When ordered Ba0.5Sr0.5O2 (C2/m, #12) is calculated with an estimate of Ce³⁺'s light (r²SCAN+U ΔSCF and a learned potential's force constants), the estimated Stokes shift of Ce³⁺ is 0.37 eV and the estimated width of each of Ce³⁺'s two emission bands at 300 K is 245 meV.